{"formula": "Ge5SnN8", "sg": "I-4, #82", "xc": "GGA-PBEsol", "remark": "without LO-TO splitting", "highest zone-center phonon frequency [cm-1]": 838}
{"formula": "AlIn5As6", "sg": "Immm, #71", "xc": "PET-OMat-S (machine-learned potential)", "remark": "without LO-TO splitting", "highest zone-center phonon frequency [cm-1]": 253}
{"formula": "SnSiO4", "sg": "P21, #4", "xc": "MACE-MPA-0+D3(BJ) (machine-learned potential)", "remark": "without LO-TO splitting", "highest zone-center phonon frequency [cm-1]": 1043}
{"formula": "AlCuNi", "sg": "P3m1, #156", "xc": "EAM (force field)", "remark": "doubtful: it relaxed to a cell whose proportions differ from the given one's by over 8%; without LO-TO splitting", "highest zone-center phonon frequency [cm-1]": 250}
{"formula": "SiS2", "sg": "P21/c, #14", "measured": "SiS2 (bulk chain structure of edge-sharing tetrahedra, Ibam): highest zone-centre phonon = 630 cm⁻¹ (Raman)", "xc": "PET-OMAD-S+D3(BJ) (machine-learned potential)", "remark": "without LO-TO splitting", "highest zone-center phonon frequency [cm-1]": 595}
{"formula": "Al2InSb3", "sg": "I-4m2, #119", "xc": "r²SCAN", "remark": "without LO-TO splitting", "highest zone-center phonon frequency [cm-1]": 329}
{"formula": "YInAlN3", "sg": "P3m1", "xc": "PET-OMat-S (machine-learned potential)", "remark": "without LO-TO splitting", "highest zone-center phonon frequency [cm-1]": 611}
{"formula": "CuMnV2Se7", "sg": "C2", "xc": "PET-OMat-S (machine-learned potential)", "remark": "without LO-TO splitting", "highest zone-center phonon frequency [cm-1]": 296}
{"formula": "ZnTe", "sg": "F-43m, #216", "case": "biaxial ε∥ = +2%, (001) plane", "measured": "unstrained ZnTe (F-43m): highest zone-centre phonon = 176.8 cm⁻¹ (inelastic neutron scattering at room temperature)", "xc": "GGA-PBE", "remark": "without LO-TO splitting", "highest zone-center phonon frequency [cm-1]": 184}
{"formula": "TaMoC2", "sg": "P4/mmm", "xc": "GGA-PBEsol", "remark": "without LO-TO splitting", "highest zone-center phonon frequency [cm-1]": 612}
{"formula": "TiSi", "sg": "Cmmm", "xc": "DFT-LDA", "remark": "without LO-TO splitting", "highest zone-center phonon frequency [cm-1]": 375}
{"formula": "SnK2GeBr6", "sg": "Pm, #6", "xc": "PET-MAD-S 1.6 (machine-learned potential)", "remark": "without LO-TO splitting", "highest zone-center phonon frequency [cm-1]": 223}
{"formula": "brookite TiO2", "sg": "Pbca", "case": "+3% biaxial strain in the (100) plane", "measured": "unstrained TiO2 (rutile, P42/mnm): highest zone-centre phonon = 826 cm⁻¹ (Raman)", "xc": "SevenNet-0 (machine-learned potential)", "remark": "without LO-TO splitting", "highest zone-center phonon frequency [cm-1]": 781}
{"formula": "SnSi9", "sg": "I-4m2, #119", "case": "+0.5% [001] uniaxial strain", "xc": "PET-MAD-S 1.6 (machine-learned potential)", "remark": "without LO-TO splitting", "highest zone-center phonon frequency [cm-1]": 497}
{"formula": "antifluorite Li2Te", "case": "+1.5% [001] uniaxial strain", "xc": "rSCAN", "remark": "without LO-TO splitting", "highest zone-center phonon frequency [cm-1]": 299}
{"formula": "L10 TiGa", "sg": "P4/mmm", "case": "+1.2% biaxial strain in the (001) plane", "xc": "PET-MAD-S 1.6 (machine-learned potential)", "remark": "without LO-TO splitting", "highest zone-center phonon frequency [cm-1]": 268}
{"formula": "Cd2TeS", "sg": "P-4m2, #115", "xc": "Stillinger-Weber (force field)", "remark": "without LO-TO splitting", "highest zone-center phonon frequency [cm-1]": 362}
{"formula": "FeCo2Ni", "sg": "C2/m", "xc": "EAM (force field)", "remark": "without LO-TO splitting", "highest zone-center phonon frequency [cm-1]": 308}
{"formula": "HgZnS2", "sg": "P-4m2, #115", "case": "+1.5% [100] uniaxial strain", "xc": "GGA-PBEsol", "remark": "without LO-TO splitting", "highest zone-center phonon frequency [cm-1]": 296}
{"formula": "Ge3Sn3N8", "sg": "Pm, #6", "xc": "PET-OMat-S (machine-learned potential)", "remark": "without LO-TO splitting", "highest zone-center phonon frequency [cm-1]": 828}
{"formula": "SnCdLi2", "sg": "Fm-3m, #225", "xc": "GGA-PBEsol", "remark": "without LO-TO splitting", "highest zone-center phonon frequency [cm-1]": 311}
{"formula": "Ge5Si3", "sg": "P3m1, #156", "case": "biaxial ε∥ = +1%, (0001) plane", "xc": "Tersoff (force field)", "remark": "without LO-TO splitting", "highest zone-center phonon frequency [cm-1]": 433}
{"formula": "cubic Ag2O", "case": "applied [001]–[110] shear of +2.4%", "measured": "unstrained Ag2O (Pn-3m): highest zone-centre phonon = 540 cm⁻¹ (powder, 300 K, far-infrared absorption)", "xc": "MACE-MPA-0+D3(BJ) (machine-learned potential)", "remark": "without LO-TO splitting", "highest zone-center phonon frequency [cm-1]": 523}
{"formula": "Hg2P3", "sg": "C2/m, #12", "xc": "SevenNet-0 (machine-learned potential)", "remark": "doubtful: it relaxed to a cell whose proportions differ from the given one's by over 8%; without LO-TO splitting", "highest zone-center phonon frequency [cm-1]": 380}
{"formula": "Ge2Si", "sg": "C2/m", "xc": "Tersoff (force field)", "remark": "without LO-TO splitting", "highest zone-center phonon frequency [cm-1]": 498}
{"formula": "Hf2CSi", "sg": "R-3m, #166", "xc": "PET-OMAD-S (machine-learned potential)", "remark": "without LO-TO splitting", "highest zone-center phonon frequency [cm-1]": 589}
{"formula": "Bh-ordered PtCo", "xc": "GGA-PBEsol", "remark": "without LO-TO splitting", "highest zone-center phonon frequency [cm-1]": 259}
{"formula": "beta-Si3N4", "sg": "P63/m, #176", "case": "-1% [0001] uniaxial strain", "measured": "unstrained Si3N4 (P63/m): highest zone-centre phonon = 1047 cm⁻¹ (Raman)", "xc": "GGA-PBEsol", "remark": "without LO-TO splitting", "highest zone-center phonon frequency [cm-1]": 1050}
{"formula": "orthorhombic RuB2", "case": "-2.4% [100] uniaxial strain", "xc": "PET-MAD-S 1.6 (machine-learned potential)", "remark": "without LO-TO splitting", "highest zone-center phonon frequency [cm-1]": 827}
{"formula": "SnHfBaSrO6", "sg": "P4/mmm, #123", "xc": "MACE-MPA-0 (machine-learned potential)", "remark": "without LO-TO splitting", "highest zone-center phonon frequency [cm-1]": 733}
{"formula": "HfMoN2", "sg": "P-3m1", "xc": "GGA-PBEsol", "remark": "without LO-TO splitting", "highest zone-center phonon frequency [cm-1]": 578}
{"formula": "wurtzite InSb", "sg": "P63mc", "case": "+2.4% uniaxial strain along [1-100], other dimensions held", "measured": "unstrained InSb (zincblende, F-43m): highest zone-centre phonon = 179.6 cm⁻¹ (300 K, polarized micro-Raman)", "xc": "PET-OMat-S (machine-learned potential)", "remark": "without LO-TO splitting", "highest zone-center phonon frequency [cm-1]": 158}